optPBE-vdW predicts that paramontroseite vanadium dioxide (+2% biaxial strain in the (001) plane) has a cell volume per atom of 11 Å3/atom. When unstrained VO2 (Pnma) is measured, the volume is 11.21 Å³/atom (diffraction).

mBEEF gives PtAg2In in I-4m2, no. 119 an E_f of -0.2 eV/atom.

mBEEF gives Cu2CoSiSe2Te2 in C2, no. 5 (remark: not the ground state; doubtful: it includes the strain energy of another functional's geometry) an E_f of -0.2 eV/atom.

DFT (r2SCAN) predicts that LaCu2Sn3 in P6/mmm, no. 191 (on the lattice of LaCu2Ga3) has a theoretical Eg of 0.0 eV.

OFR2 gives CaSc2Pt3 in P4/mmm a density of states N(E) averaged over approximately EF ± 0.2 eV of 0.544 states/eV per atom.

DFT-PBEsol gives ZrZnAl2 in P4/mmm, no. 123 a ρ × λ parallel to the c axis of 13.86 10⁻¹⁶ Ω m².

DSH predicts that Sc4InAlN6 in C2/m has a theoretical Eg of 2.4 eV.

DFT (r2SCAN) predicts that gamma-dicalcium silicate in Pnma, no. 62 has a cell volume per atom of 14 Å3/atom. Experiment gives Ca2SiO4 (Pnma) a volume of 13.81 Å³/atom (diffraction).

DFT (r2SCAN) predicts that B4AlPSb4 in R3m, no. 160 has a cell volume per atom of 19 Å3/atom.

PBEsol+D3(BJ) gives Cs2AgAs in Cmcm, no. 63 a cell volume per atom of 33 Å3/atom.

DFT-PBEsol predicts that SrCaSn2O6 in Amm2, no. 38 has a cell volume per atom of 13 Å3/atom.

PET-OMat-S (machine-learned potential) predicts that Pt2B in P6_3/mmc, no. 194 (+2.25% biaxial strain in the (0001) plane, other dimensions held) has a lowest q = 0 optical phonon frequency ν_opt (minus sign if imaginary) of 10.56 cm^-1.

BLYP predicts that Cs2PbZn2Se4 in C2/m, no. 12 (remark: doubtful: it includes the strain energy of another functional's geometry) has an E_f of -0.9 eV/atom.

rev-vdW-DF2 predicts that BaSrCuSb2 in Cmc2_1, no. 36 has a density of states N(E) averaged over approximately EF ± 0.2 eV of 0.623 states/eV per atom.

DFT (r2SCAN) gives CaPtSe6 in P-1, no. 2 (remark: without LO-TO splitting) an ω_max(Γ) of 275 cm^-1.

hybrid DFT (HSE06) gives In2Ga3As2Sb3 in R3m, no. 160 (+0.5% biaxial strain in the (10-10) plane) an energy relative to the unstrained structure of 0.511 meV atom⁻¹ and a mean in-plane normal stress in the tension-positive convention of 0.591 GPa.